Calculated properties

RbKLiP in P21/m
functional: DFT-PBEsol
remark: doubtful
hole conductivity effective mass (directional harmonic mean): 3.246 mₑ

ZnRhF6 in P3
functional: DFT (LDA)
remark: doubtful: it includes the strain energy of another functional's geometry
ΔE_f: -2.13 eV/atom

NbW2Pt2Al4 in C222
functional: DFT-PBEsol
lowest optical-branch frequency at the BZ center (negative for an imaginary mode): -61.33 cm-1

USbTe in I4/mmm
functional: DFT-r2SCAN
ΔE_f: -0.93 eV/atom

Hg3Bi2S2Cl8 in C2/m, -0.8% biaxial strain in the (100) plane
functional: HSE06@PBE
theoretical electronic band gap: 4.04 eV
experiment: unstrained Hg3Bi2S2Cl8 (C2/m): band gap 3.26 eV (optical measurement)

Ca2NbO4 in I4/mmm
functional: BEEF-vdW
electronic density of states near the Fermi level (within about 0.2 eV): 0.427 states/eV per atom

Cs2PtBi2 in Cmcm
functional: revTPSS
theoretical E_g^dir: 0.581 eV

TiMnFePt in F-43m, biaxially strained by +1.5% in the (001) plane
functional: DFT-PBEsol
total magnetic moment per atom: 1.24 μB/atom

MgB2O4 (magnesium metaborate) in I4/m
functional: DFT-PBEsol
effective mass of electrons: 0.60 mₑ

Sr4In2P in I41/amd
functional: BLYP
remark: doubtful: it includes the strain energy of another functional's geometry
ΔE_f: -0.68 eV/atom

ScIrPdB2 in I-4m2
functional: DFT-HSE06
lowest optical-branch frequency at the BZ center (negative for an imaginary mode): 125.3 cm-1

Cs3RhClF5 in Cm
functional: DFT (LDA)
remark: doubtful
effective mass of electrons: 3.92 mₑ

MoRuCo2 in I4/mmm, fixed TaRuCo2 cell
functional: WC
electronic density of states near the Fermi level (within about 0.2 eV): 1.240 states/eV per atom
average electron speed at the Fermi level: 2.451 10⁵ m/s
highest spin magnetic moment among all atomic sites: 0.000 μ_B

CoCu5 in C2/m, fixed CoNi5 cell
functional: DFT-PBEsol
mean nearest-neighbor separation: 2.441 angstrom
average distance from the Cu site to its 12 nearest neighbors: 2.448 angstrom

Li2PtH6 (lithium hexahydridoplatinate(IV)) in Fm-3m, uniaxial strain ε = +1% along [110]
functional: DFT (LDA)
theoretical E_g^dir: 4.236 eV

ZrPd2Ge3 in I4/mmm
functional: DFT-PBEsol
mean atomic volume: 17.3 Å3/atom